Calculated properties

crystal, symmetry, case, theory, result, expt.
V₃KO₈, No. 11, "lithium incorporated on the potassium sublattice, substituted fraction x = 1/4", hybrid DFT (HSE06), computed largest gap near E_F 3.517 eV; computed ε(lowest unoccupied) − ε(highest occupied) 3.517 eV, "undoped V3KO8 (P21/m): band gap = 1.91 eV (powder, diffuse reflectance)"
NbSeO₅, No. 1, "bismuth incorporated on the niobium sublattice (6-fold site), substituted fraction x = 1/4", DFT (r2SCAN), computed largest gap near E_F 1.736 eV; computed ε(lowest unoccupied) − ε(highest occupied) 1.736 eV, -
Ga₃In₃Se₅Te, No. 156, "cadmium incorporated on the indium sublattice (site 3 of 3), substituted fraction x = 1/9", HSE06+D3(BJ), computed largest gap near E_F 0.715 eV; computed ε(lowest unoccupied) − ε(highest occupied) 0.000 eV, -
Mg3HgZn4Te8, P3m1, -, DD-RSH-CAM, computed largest gap near E_F 1.869 eV; computed ε(lowest unoccupied) − ε(highest occupied) 1.869 eV, -
stannite-type HgCu₂GeS₄, -, "niobium incorporated on the mercury sublattice, substituted fraction x = 1/5", r2SCANh, computed largest gap near E_F 0.535 eV; computed ε(lowest unoccupied) − ε(highest occupied) 0.535 eV; cell spin magnetic moment 1 Bohr magnetons; maximum site-projected spin moment 0.750 Bohr magnetons, "undoped HgCu2GeS4 (high-temperature orthorhombic, Pmn21): band gap = 1.6 eV"
In₂PAs, No. 8, -, DFT (r2SCAN), computed largest gap near E_F 0.515 eV; computed ε(lowest unoccupied) − ε(highest occupied) 0.515 eV, -
Sr2ZrTiO6, C2/m, "neutral Ti-on-Sr antisite, 30-atom cell", DD-r2SCANH, computed largest gap near E_F 1.957 eV; computed ε(lowest unoccupied) − ε(highest occupied) 1.747 eV; cell spin magnetic moment 2 Bohr magnetons; maximum site-projected spin moment 0.805 Bohr magnetons, -
ilmenite-type ZnGeO₃, No. 148, -, WC, computed largest gap near E_F 2.505 eV; computed ε(lowest unoccupied) − ε(highest occupied) 2.505 eV, -